DFT results

Compound  Space group  System  Method  Remark  Result  expt.
lead zirconate titanate 50/50 (Pb2ZrTiO6)  P4mm, #99  -  PBE  -  static dielectric constant 153.1  PbZr0.5Ti0.5O3 (tetragonal perovskite, mainly c-axis oriented, slight rhombohedral content, P4mm): static permittivity 250 (film, along c, 300 K, LCR meter)
HgSSeZn  P3m1, #156  (0001)-plane biaxial strain: +1.6%  Stillinger-Weber (force field)  -  volume 24.3 Å³/atom  -
Co2OS  P-6m2, #187  at a pressure of 10 GPa  PET-OMat-S (machine-learned potential)  without LO-TO splitting  highest zone-center phonon frequency 365 cm-1  -
Ga2Pt  P4/mmm, #123  -  LDA  -  formation energy -0.26 eV/atom  -
Cd2MgS4Sn  C2/m, #12  at a pressure of 12 GPa  LDA  -  computed band gap 0.00 eV  -
α-lithium metaaluminate  -  under uniaxial strain of -1.5% in the [0001] direction, other dimensions fixed  PBEsol  -  computed band gap 6.26 eV  -
C2LiNa  Imm2, #44  (010)-plane biaxial strain: +2%  PBE  -  mean electron effective mass 0.80 m_e  -
molybdenum (Mo)  Im-3m, #229  -  r²SCAN  -  lattice constant a 3.154 Å; density 10.15 g/cm³; mean distance to the nearest neighbour 2.732 Å  a = 3.147 Å (bcc, 298 K), density 10.2 g/cm³ (cubic)
LiPbTiH6  P42/mmc  -  vdW-DF-cx  doubtful: it includes the strain energy of another functional's geometry  energy relative to the F-43m order 32.83 meV/atom  -
GeSSnTe  Cm, #8  -3% uniaxial strain parallel to [010]  PBE  -  lattice constant a 7.602 Å; lattice constant b 4.061 Å; lattice constant c 7.283 Å; density 5.409 g/cm³; mean distance to the nearest neighbour 2.687 Å; shortest distance from S to its first shell of neighbours 2.611 Å  -
P4S3Se3  Cm, #8  (001)-plane biaxial strain: +2.4%  PBE+D3(BJ)  -  longest distance from Se to its first shell of neighbours 2.590 Å; strain normal to the (001) plane -1.401 %  -
AgInSn2  C2/m, #12  -  r²SCAN  -  volume 24.8 Å³/atom  -
Hf2N3V  P2/m, #10  (001)-plane biaxial strain: -2.4%  PBEsol  -  density of states within about 0.4 eV of the Fermi level 0.432 states/eV per atom; spin polarisation near the Fermi level 14.41 %; largest spin moment on one atom 0.996 μB; energy relative to the unstrained cell 18.21 meV/atom; mean in-plane stress, positive in tension -11.95 GPa  -
C2CrTi  P4/mmm, #123  lattice fixed to that of TiNbC2  WC  -  net magnetic moment 0.41 μB/atom  -
AgRb2S4Ta  Fddd, #70  lattice fixed to that of Cs2AgTaS4  PBEsol  -  computed band gap 2.51 eV  -
ZrSeTe  -  sheet  PBE  doubtful: differences from other cells or methods may come from unequal k-meshes, smearings or other settings  mean in-plane Young's modulus of the sheet 48.92 N/m  -
AsB2N  P3m1, #156  -  LAK  -  computed band gap 0.00 eV  -
iron platinum (FePt)  R-3m, #166  AFM, alternating (10-11) planes  PBE  -  density of states within about 0.4 eV of the Fermi level 1.084 states/eV per atom; largest spin moment on one atom 2.955 μB  FePt (chemically ordered): ordered moment 2.8 μB (for Fe, neutron diffraction)
PbSi5C6  P3m1  -3.6% biaxial strain in the (0001) plane  PBE  -  strain normal to the (0001) plane 0.982 %  -
cubic cesium lead tribromide  -  +3% uniaxial strain parallel to [110]  LDA  doubtful: the result may have an error that comes from the set-up or the analysis  mean electron effective mass 0.22 m_e  -
CoPd2PtSi4  Pm, #6  -  LDA  -  density of states within about 0.2 eV of the Fermi level 0.278 states/eV per atom  -
AlInSb2  P-4m2, #115  -  GW (G0W0@PBE)  -  computed smallest direct gap 0.867 eV  -
zirconium(IV) telluride (ZrTe2)  P-3m1, #164  -  optB88-vdW  -  lowest optical phonon at the zone centre (negative if imaginary) 100.0 cm⁻¹  -
CrSi2V  P21, #4  -  PBEsol  -  density of states within about 0.2 eV of the Fermi level 0.758 states/eV per atom  -
AlN4Sc3  R-3m, #166  -  PBE  doubtful: it includes the strain energy of another functional's geometry  formation energy -1.91 eV/atom  -
BST 50/50 (BaSrTi2O6)  R3m, #160  (0001)-plane biaxial strain: -2%  PET-OMAD-S (machine-learned potential)  -  energy relative to the unstrained cell 11.01 meV/atom; mean in-plane stress, positive in tension -7.407 GPa  -
rock-salt scandium mononitride  Fm-3m, #225  (001)-plane biaxial strain: +2.4%  PW91  -  volume 11.9 Å³/atom  unstrained ScN (Fm-3m): volume 10.94 Å³/atom (diffraction)
Fe2O6SrZr  R32, #155  -  PBEsol  -  formation energy -2.20 eV/atom  -
bcc elemental iron  Im-3m, #229  -  optB88-vdW  -  net magnetic moment 2.13 μB/atom  saturation moment per atom 2.2 μB (bcc)
Ag3Cu3Sn2  P4mm, #99  at a pressure of 2.5 GPa  PBE  -  density of states within about 0.2 eV of the Fermi level 0.296 states/eV per atom  -
Cl4Fe3Ga3N4  Imm2, #44  -  MACE-MPA-0 (machine-learned potential)  without LO-TO splitting  highest zone-center phonon frequency 580 cm-1  -
B3 zinc(II) oxide  -  -  rigid-ion Morse (force field)  -  shear modulus (Hill average) 37.99 GPa; Young's modulus (Hill average) 105.2 GPa; elastic constant C11 171.8 GPa; elastic constant C12 141.4 GPa; elastic constant C44 68.87 GPa; Poisson's ratio (Hill average) 0.384  ZnO (P63mc): shear modulus 44.2 GPa, Young's modulus 122 GPa (single crystal); ZnO (hexagonal, P63mc): Poisson's ratio 0.358 (polycrystal, 293 K)